With HSE06, we obtain for ordered Mg0.5Zn0.5SiSb1.5P0.5 [P1, triclinic] (-0.8% uniaxial strain along [001]) a V/N of 26.2 Å³/atom. With PET-OMat-S+D3(BJ) (machine-learned potential), we obtain for ordered GaP0.4As0.4Sb0.2 [R3m, rhombohedral] (at 6 GPa) a V/N of 21.2 Å³/atom. As measured, HfPd3 (P63/mmc) has a volume of 15.57 Å³/atom (diffraction). Calculations on HfPd3 [Pm-3m, cubic] with r2SCAN yield a V/N of 15.8 Å³/atom. Calculations on Ba2SrMg [F-43m, cubic] with PBEsol yield a V/N of 43.7 Å³/atom. With LDA, we obtain for HfRuCoSi [F-43m, cubic] a V/N of 13.3 Å³/atom. Calculations on TiNbCAs [P6_3mc, hexagonal] with PET-MAD-S 1.6 (machine-learned potential) yield a V/N of 13.8 Å³/atom. Calculations on InAu2Sb [Pmmm] with OFR2 yield a V/N of 22.5 Å³/atom. Calculations on Cs2KRbAu4Se4 [Imm2] with HSE06 yield a V/N of 36.2 Å³/atom.